First-principles data

SrCaNH (R3m, #160), gap: G0W0 by the Bethe-Salpeter equation (on r2SCAN's bands, from G0W0's gap) -> theoretical excitation energy of the lowest bright exciton (using the G0W0 quasiparticle gap) 2.70 eV
PbThI6 (R3) by HSE06 -> theoretical smallest direct band-gap energy Eg,dir 4.08 eV
AlTi4N5 (P4/nmm) by r2SCAN, from the Fermi surface -> average plasma frequency 5.72 eV
KLa3O2N2 (Cm, #8) by r2SCAN+rVV10 -> theoretical bandgap 1.38 eV
NaW2O2Br6 (Immm, #71) by optB86b-vdW -> E_f -1.19 eV atom⁻¹
Cs2KIrBr6 (Fm-3m, #225), element: Cs by a learned potential, harmonic, on a structure that the potential relaxed and DFT didn't -> wavenumber of the lowest-lying q = 0 optical phonon computed with an ML potential (negative for an unstable mode) -9 1/cm, highest Γ-point phonon frequency without LO-TO splitting (machine-learning potential) 237 1/cm, lowest cell-doubling zone-boundary phonon frequency (MLIP, imaginary modes shown as negative) -1 1/cm, largest imaginary phonon frequency from a machine-learning potential (given as negative, 0 if none) -9 1/cm, upper limit of the phonon spectrum predicted by an ML potential 246 1/cm
Mg4Rh3P (Im-3m), element: Rh by r2SCAN -> average Rh 3d5/2 screening shift 0.28 eV
Hg2CdI6 (C222, #21) by rev-vdW-DF2 -> total magnetic moment per atom 0.00 μ_B/atom
Sr2Ag2I (R-3m, #166) by r2SCAN+rVV10 -> total magnetic moment per atom 0.00 μ_B/atom
TlZn2SbTe4 (P-3m1, #164) by r2SCAN+rVV10 -> total magnetic moment per atom 0.00 μ_B/atom
RbTlSb2Te4 (R-3m, #166) by r2SCAN+rVV10 -> volumetric mass density 6.17 g/cc, energy relative to competing phases 1 meV per atom, cohesive energy Ec 2.77 eV atom⁻¹
Li2PdNbO2 (P-6m2) by r2SCAN -> volumetric mass density 5.81 g/cc, cohesive energy Ec 4.98 eV atom⁻¹, electronic DOS g(EF) 0.221 per eV per atom
TiTa2Ge2 (P4/mbm, #127) by r2SCAN -> volumetric mass density 11.36 g/cc, energy relative to competing phases 66 meV per atom, cohesive energy Ec 6.11 eV atom⁻¹, electronic DOS g(EF) 0.26 per eV per atom
CsY4Se5 (P-6m2, #187) by r2SCAN+rVV10, for the best-conducting or the mean polarisation -> photon energy at which the interband ε2 reaches 1 for the best-conducting or the mean polarization 0.33 eV
Hf2ZnH2 (I4/mmm) by r2SCAN -> E_f -0.40 eV atom⁻¹
Sc2S3 (C2/m, #12) by DD-r2SCANH -> smallest vertical gap relative to the band gap Eg, both from DD-r2SCANH 0.59 eV
Tl2MgBr2Cl2 (I4/mmm, #139) by r2SCAN+rVV10 -> E_f -1.49 eV atom⁻¹
CaPb3Br8 (P-43m) by r2SCAN+rVV10 -> volumetric mass density 5.59 g/cc, energy relative to competing phases 53 meV per atom, cohesive energy Ec 3.26 eV atom⁻¹
LiSbSe2 (R-3m) by r2SCAN -> total magnetic moment per atom 0.00 μ_B/atom
Li2ZnGeO4 (Pmn2_1, #31) by r2SCAN -> volumetric mass density 4.19 g/cc, energy relative to competing phases -34 meV per atom, cohesive energy Ec 4.53 eV atom⁻¹
rutile (TiO2) by r2SCAN -> total magnetic moment per atom 0.00 μ_B/atom
CaCd2Sb2 (P-3m1, #164) by r2SCAN+rVV10, from the elastic constants -> polycrystalline P-wave velocity VP 3.61 km s⁻¹, S-wave velocity VS of the polycrystalline aggregate 1.98 km s⁻¹, ΘD (elastic) 214 K
Cs2BeGeSe4 (Fddd, #70), gap: HSE06, wavelength: 345, thickness: 500 by an independent-particle absorption spectrum (r2SCAN+rVV10, shifted to HSE06's gap) -> theoretical optical absorption edge minus bandgap 0.32 eV, real refractive index (345 nm) 2.47, birefringence Δn at 345 nm 0.317
LiBa2Bi2Sb (I4mm, #107) by r2SCAN+rVV10 -> volumetric mass density 6.79 g/cc, energy relative to competing phases 85 meV per atom, cohesive energy Ec 3.23 eV atom⁻¹, electronic DOS g(EF) 0.47 per eV per atom
ordered HfGe0.5Si0.5Te (P-4m2, #115) by r2SCAN+rVV10 -> atomic volume 22.5 A^3/atom
AgBi2S3Cl (P21/m) by r2SCAN, of the electrons alone, at long wavelengths -> optical anisotropy Δn 0.541, optical index n 3.265
AgBiHgS3 (Cc, #9) by r2SCAN+rVV10 -> E_f -0.28 eV atom⁻¹
Bi2TeSeS (R3m, #160) by r2SCAN -> high-frequency dielectric constant ε∞ 16.54
NaH3F4 (R32, #155) by r2SCAN, of the electrons alone, at long wavelengths -> optical index n 1.289, optical anisotropy Δn 0.055
zircon ThGeO4 by r2SCAN -> atomic volume 14.4 A^3/atom; vs observed: volume = 14.24 Å³/atom (diffraction)
Li2BaBi2 (I4/mmm, #139) by r2SCAN -> total magnetic moment per atom 0.00 μ_B/atom
BaPtP (P213) by r2SCAN+rVV10, for the best-conducting or the mean polarisation (remark: above a zero of ε1 at 0.25 eV that is too damped to count) -> energy of the lowest-lying plasmon mode for the most conducting or the mean polarization 12.47 eV